DFT results

Within LDA, antifluorite Na2S in Fm-3m (+1.5% (110) biaxial strain) is found to have an atomic volume of 22 Å³ per atom. As measured, unstrained Na2S (Fm-3m) has a volume of 23.39 Å³/atom (diffraction).

Within PBE+D3(BJ), zinc blende BeTe (uniaxial strain ε = +1% along [111]) is found to have a CBM effective mass of 0.29 mₑ.

Within PBEsol, CaAgTeF in P4/nmm (remark: doubtful) is found to have a unit-cell parameter c of 9.488 Å.

Within LDA+SOC, antifluorite Li2Se (biaxially strained by +1.5% in the (001) plane, cell otherwise fixed) is found to have a calculated energy band gap of 2.6 eV.

Within PET-OMAD-S (machine-learned potential), Zn4Se3O in P-43m is found to have a mean phonon thermal conductivity κph at a temperature of 300 K of 9.428 W/(m·K) and an average lattice thermal conductivity of the isotopically pure crystal at 300 K of 9.794 W/(m·K).

Within PET-OMAD-S (machine-learned potential), BaAlSiH in P3m1 is found to have a bulk modulus B0 of 49 GPa.

antifluorite Li2Te was studied in HSE06, where its calculated smallest direct gap equals 3.948 eV.

Within PBEsol, B1 RbI (at 2 GPa) (remark: without LO-TO splitting) is found to have a maximum zone-center phonon frequency (no LO-TO splitting) of 98 1/cm. Experimentally, RbI (Fm-3m) has a highest zone-centre phonon of 76 cm⁻¹ (film, far-infrared transmission).

Cd2ZnS3 in P3m1 was studied in PBEsol, where its atomic volume equals 23 Å³ per atom.

Within PBEsol, ZnCu2Ge in Fm-3m is found to have a calculated energy band gap of 0.0 eV.

Within PBEsol, BeCdZnTe3 in P3m1 is found to have a formation energy per atom of -0.3 eV per atom.

Within PBE+U, MgZn2Se3 in I-4m2 is found to have a direction-averaged hole mass mh (harmonic mean) of 0.327 mₑ.